Computed values

ordered Sn₀.₅Ge₀.₅C₃ [P4̄2m] / GW (G₀W₀@PBE) / computed energy band gap 1.4 eV
Rb₂Sn₂O₃ [R3̄m] / HSE06@PBE / computed energy band gap 1.9 eV
orthorhombic MgSiN2 [Pna21] / PBE0@PBE / computed energy band gap 6.2 eV [expt.: band gap 5.6 eV (wurtzite-type superstructure, orthorhombic, powder, X-ray absorption and emission spectroscopy)]
RhCuAl [P3m1] / DFT-PBE / computed energy band gap 0.0 eV